At the PBEsol level, In5AlN3As3 [#156] shows a C33 of 160.2 GPa, a C44 of 26.30 GPa, a νH of 0.329, a Vickers hardness (empirical model) of 4.763 GPa, a longitudinal acoustic velocity (polycrystalline average) of 4.580 km s⁻¹ and a speed of sound (shear waves, polycrystal) of 2.313 km s⁻¹.

According to PET-OMat-S+D3(BJ) (machine-learned potential), CdHg2S2Se [C2] has a G_VRH of 15.75 GPa, a Hill Young's modulus EH of 40.38 GPa, a νH of 0.282, a longitudinal acoustic velocity (polycrystalline average) of 2.618 km s⁻¹, a speed of sound (shear waves, polycrystal) of 1.442 km s⁻¹ and a Debye characteristic temperature from elastic data of 165.9 K.

At the PBEsol+D3 level, Na2HOCl [#11] shows a V/N of 14.5 Å³/atom.

According to LDA, Ba2Rh [P-3m1] has a formation energy of -0.15 eV atom⁻¹.

At the HSE06 level, B4 magnesium selenide shows a calculated minimum direct band gap of 3.646 eV. When MgSe (zincblende, F-43m) is measured, the band gap is 4.0 eV.

According to LDA, MgBeGe2P4 [#82] (-3.6% (001) biaxial strain) has a V/N of 18.4 Å³/atom.

At the MACE-MPA-0 (machine-learned potential) level, HfTi2Ag2NiAl3 [#38] shows a formation energy of -0.28 eV atom⁻¹.

According to r2SCAN, 27R-silicon carbide (uniaxial strain ε = +2% along [0001]) has a cell length a of 3.074 Å, a c of 69.36 Å, a mass per unit volume of 3.168 g cm⁻³, a mean NN distance of 1.889 Å, a shortest Si–neighbor distance in the first coordination shell of 1.888 Å and a longest Si–X distance (X = first-shell neighbor) of 1.924 Å. Experimentally, unstrained SiC (27R, R3m) has a = 3.073, c = 67.86 Å and a density of 3.21 g/cm³.

According to HSE06, SrPb4S5 [Immm] (remark: doubtful) has an effective mass of electrons of 0.41 mₑ.

At the r2SCAN level, ZrPbO4 [#119] shows a mass per unit volume of 6.553 g cm⁻³, a mean NN distance of 2.105 Å, a cell length a of 4.030 Å, a c of 11.31 Å and an average nearest-neighbor distance at the 6-coordinate Pb site of 2.172 Å.

At the PBEsol level, Rb2SeBr4 [#139] (-1% (110) biaxial strain) shows an ε(0) of 6.9.

At the r2SCAN level, LaNiAs [#194] shows a formation energy of -1.18 eV atom⁻¹.

At the HSE06 level, L12 NbRu3 [Pm-3m] (+2% uniaxial strain along [001], other dimensions held) shows a calculated electronic band gap of 0.00 eV. Experiment gives unstrained NbRu3 (phase not stated) a band gap of 0 eV (a metal, no gap).

At the HSE06 level, Ca2AlTaO6 [#225] shows a mass per unit volume of 5.653 g cm⁻³, a mean NN distance of 2.052 Å, a cell length a of 7.671 Å and an average nearest-neighbor distance at the 12-coordinate Ca site of 2.712 Å.

According to PET-MAD-S 1.6 (machine-learned potential), In5N2As3 [Imm2] has a lowest optical phonon frequency at Γ (imaginary shown as negative) of 50.93 cm⁻¹.

According to PET-MAD-S 1.6+D3(BJ) (machine-learned potential), sulphur dioxide [#19] (shear strain of +3% between the [001] and [010] directions) has a lowest optical phonon frequency at Γ (imaginary shown as negative) of 54.31 cm⁻¹.

At the PBE0 level, MoO3 [P-421m] shows a V/N of 14.1 Å³/atom. Experimentally, MoO3 (Pnma) has a volume of 12.68 Å³/atom (diffraction).

At the r²SCAN-L level, NbIr3 [#221] shows a formation energy of -0.63 eV atom⁻¹.

At the HSE06 level, NaHHfF6 [P1] shows a bulk modulus K of 12 GPa.

According to HSE06, chalcopyrite-ordered GaAs0.5Sb0.5 has a mass per unit volume of 5.412 g cm⁻³, a mean NN distance of 2.520 Å, a cell length a of 5.916 Å, a c of 11.79 Å and a mean nearest-neighbour (NN) distance of gallium for a coordination number of 4 of 2.561 Å.

According to PET-OMat-S (machine-learned potential), CsMg2Cd2Bi3 [#99] has a formation energy of -0.22 eV atom⁻¹.

At the r²SCAN+D4 level, SrCa2TeO6 [#148] shows an ε(0) of 11.3.

At the MS-B86bl level, Sc3SiC [Pm-3m] shows a calculated electronic band gap of 0.00 eV.

According to r²SCAN+D3(BJ), Hf3PtSe8 [#164] (-0.8% (0001) biaxial strain) has a V/N of 24.0 Å³/atom.